Calculations on Ta₃WAl₁₂ (Immm) (+3% biaxial strain parallel to (001)) with r2SCAN yield a volume of 16.2 Å³/atom. Calculations on Pb₄Fe₃O₈F (P4/mmm) (P = 3 GPa) with SevenNet-0 (machine-learned potential) yield a volume of 14.3 Å³/atom. With PET-OMat-S (machine-learned potential), we obtain for Ta₅W₂ (C2/m) a volume of 17.6 Å³/atom. When C2H10N2OS3W (P21/c) is measured, the volume is 11.75 Å³/atom (293 K, diffraction). With rVV10, we obtain for C2H10N2OS3W (P21/c) a volume of 11.5 Å³/atom. Calculations on TaV₃Co₄Si₄ (Pm) with PBEsol yield a volume of 12.0 Å³/atom. Calculations on Ca3NiN2O (P4/mmm) with SOGGA (remark: not the ground state) yield a volume of 14.4 Å³/atom. With PET-OMat-S (machine-learned potential), we obtain for Y₄Zn₃Ga (R-3m) a volume of 22.9 Å³/atom. Calculations on VNi₂Al (P4/mmm) with r2SCAN yield a volume of 11.7 Å³/atom.